Calculated properties

compound & theory & V/N [Å³ per atom] & experiment \\
\hline
monoclinic Ni$_3$Ta & GGA-PBE & 12 & Ni3Ta (Pmmn): volume = 12.22 Å³/atom (diffraction) \\
alpha-Cl$_6$W & vdW-DF-cx & 26 & volume = 25.50 Å³/atom (diffraction) \\